Task: estimate the MACE-MPA-0 (machine-learned potential) result for AuAgCu2In in R3m.
Answer: volume 17.1 Å³/atom

Q: What does PBEsol give for La2Hf2O5Se2 in I4/mmm?
A: The photon energy at which the absorption coefficient reaches 10 μm⁻¹ is 3.385 eV, the spectral reflectance at 589 nm is 21.32 %, the index of refraction at 589 nm is 2.716, the k (589 nm) is 0.024, the index of refraction at 193 nm is 2.422 and the k (193 nm) is 1.938.

Task: estimate the r²SCAN+D4+SOC result for Xe in Fm-3m (started as R-3m).
Answer: energy relative to fcc 0.00 meV per atom

Q: What does vdW-DF-C09 give for MgAg2SiTeSe3 in Cc (remark: doubtful: it includes the strain energy of another functional's geometry)?
A: The E_f is -0.23 eV per atom.

Task: estimate the r²SCAN+D3(BJ) result for NbPt4Se8Te2 in P3m1.
Answer: unit-cell parameter a 3.732 angstrom, lattice constant c 27.89 angstrom, density 8.687 g cm⁻³, average nearest-neighbour interatomic distance 2.559 angstrom, shortest Pt nearest-neighbour distance 2.510 angstrom and distance from Pt to its farthest first-shell neighbor 2.619 angstrom

Q: What does r2SCAN give for LaNiRhSn2 in P4/nmm (-4.5% biaxial strain in the (001) plane)?
A: The energy difference ΔE with respect to the unstrained lattice is 43.39 meV per atom and the average in-plane normal stress (+ tensile, − compressive) is -7.134 GPa.

Task: estimate the PBEsol result for ordered In0.75Al0.25Sb in C2/c.
Answer: E_f 0.01 eV per atom

Q: What does PET-MAD-S 1.6 (machine-learned potential) give for Ga2Al5P4As3 in R3m?
A: The E_f is -0.62 eV per atom.

Q: What does PET-OMat-S (machine-learned potential) give for bcc aluminium (at 10 GPa)?
A: The volume is 15.1 Å³/atom.
As measured, Al (Fm-3m) at ambient pressure has a volume of 16.41 Å³/atom (diffraction).

Task: estimate the r2SCAN result for rhombohedral BiFeO3 in R3c (remark: doubtful).
Answer: hole effective mass (harmonic mean over directions) 1.573 m_e

Task: estimate the PET-MAD-S 1.6 (machine-learned potential) result for Al6PAs2Sb3 in Cm.
Answer: volume 25.7 Å³/atom

Q: What does HSE06+BSE give for 2H-copper aluminum dioxide (+6.75% shear strain between [1-100] and [0001])?
A: The ground-state direct-exciton binding energy is 0.626 eV, the energy of the lowest optically active exciton is 3.594 eV and the refractive index at 589 nm including excitonic effects is 2.445.

Task: estimate the r2SCAN result for ScIrCo2 in P4/mmm (remark: doubtful: a missing or small moment may come from starting with too little spin, or none).
Answer: density of electronic states g(E) within roughly 0.2 eV on either side of the Fermi level 1.241 states/eV per atom and Fermi-surface average of vF 2.978 10⁵ m/s

Q: What does PET-OMat-S (machine-learned potential) give for Ti2MoN3 in Immm?
A: The GH is 110.4 GPa, the E_VRH is 292.4 GPa, the ν (Hill average) is 0.324, the speed of sound (longitudinal, polycrystalline) is 8.008 km s⁻¹, the polycrystalline shear wave velocity is 4.082 km s⁻¹ and the Debye characteristic temperature from elastic data is 637.2 K.

Task: estimate the HSE06 result for AISe (AgInSe2) in Amm2 (remark: doubtful: it includes the strain energy of another functional's geometry).
Answer: configurational energy (I-42d ordering taken as zero) 93.60 meV per atom

Q: What does PET-OMat-S (machine-learned potential) give for Si3CoPt4 in C2/m?
A: The volume is 14.4 Å³/atom.